Simulation summary

At the PBEsol level, La4FeOsRh2Si8 [Cm] shows a volume of 18.3 Å³ per atom.

According to PBEsol, Mg$_{3}$V$_{2}$O$_{8}$ [R$\bar{3}$m] has a volume of 11.0 Å³ per atom.

At the PBEsol level, RbAg$_{3}$Se$_{2}$ [C2/m] shows a volume of 23.9 Å³ per atom. Experimentally, RbAg3Se2 (C2/m) has a volume of 24.75 Å³/atom (diffraction).

At the PBEsol level, Ni$_{2}$MnGa [I4/mmm] shows a volume of 11.6 Å³ per atom.

At the r2SCAN level, Rb2KCu3As2 [R-3m] shows a volume of 26.6 Å³ per atom.

According to r2SCAN, TiGe2 [Pnma] has a volume of 16.4 Å³ per atom. In experiments on TiGe2 (Fddd), the volume is 15.97 Å³/atom (diffraction).

At the PBEsol level, MgHf$_{4}$Zr$_{5}$ [P4/mmm] shows a volume of 22.0 Å³ per atom.

According to PBEsol, La$_{3}$IrPt [C2/m] has a volume of 29.8 Å³ per atom.

At the r2SCAN level, Ta$_{7}$Nb$_{5}$Cr$_{4}$ [P$\bar{4}$3m] shows a volume of 16.3 Å³ per atom.

According to r2SCAN, Cr2C [I4/mcm] has a volume of 8.9 Å³ per atom.

According to HSE06, Ag$_{2}$AlGaTe$_{4}$ [P2$_{1}$] has a volume of 30.5 Å³ per atom.

At the r2SCAN level, Pb$_{4}$SSe$_{2}$Te [C2/m] shows a volume of 30.0 Å³ per atom.

According to EAM (force field), Cu$_{5}$Co$_{2}$PtNi$_{6}$ [Cm] has a volume of 11.4 Å³ per atom.

According to PBEsol, inverse Heusler Fe$_{2}$CoGe has a volume of 11.2 Å³ per atom.

At the r2SCAN level, Ca$_{2}$O$_{2}$Cl$_{3}$ [C2/m] shows a volume of 21.9 Å³ per atom.

At the PBEsol level, Mg$_{8}$Ru$_{3}$RhIr$_{2}$Au$_{2}$ [Pm] shows a volume of 15.1 Å³ per atom.

At the MACE-MPA-0 (machine-learned potential) level, CoCu$_{7}$Pd [Imm2] shows a volume of 12.4 Å³ per atom.

According to r2SCAN, HfV$_{3}$Co$_{4}$Si$_{4}$ [Pm] has a volume of 12.4 Å³ per atom.

At the HSE06+D3 level, Al3GaSe2S2 [Cm] shows a volume of 25.2 Å³ per atom.

According to r2SCAN, AlBP$_{2}$ [Pmn2$_{1}$] has a volume of 15.8 Å³ per atom.

According to PET-MAD-S 1.6+D3(BJ) (machine-learned potential), In$_{6}$GaP$_{3}$Sb$_{4}$ [Cm] has a volume of 29.2 Å³ per atom.

At the r2SCAN level, Ni$_{3}$In$_{4}$ [C2/m] shows a volume of 17.9 Å³ per atom.

At the PBEsol level, SrInGeH [P3m1] shows a volume of 21.1 Å³ per atom.

According to MS-B86bl, SrNbNO2 [I4cm] has a volume of 13.9 Å³ per atom.

According to r2SCAN, NiAlGe [F-43m] has a volume of 14.6 Å³ per atom.

According to PBEsol, SrMgZn2Si2 [P-3m1] has a volume of 19.5 Å³ per atom.

At the r2SCAN level, Rh$_{4}$Ni [R$\bar{3}$m] shows a volume of 13.2 Å³ per atom.

At the PET-OMat-S (machine-learned potential) level, TaMo7 [R-3m] shows a volume of 16.1 Å³ per atom.

According to EAM (force field), Cu$_{2}$Ag$_{3}$Al$_{4}$ [Fmm2] has a volume of 15.8 Å³ per atom.

According to PBEsol, MgCd$_{2}$Te$_{3}$ [Cc] has a volume of 33.9 Å³ per atom.

According to r2SCAN, Nb2CN [P63/mmc] has a volume of 11.2 Å³ per atom.

According to r2SCAN, Fr3K2AgSb2 [R-3m] has a volume of 43.3 Å³ per atom.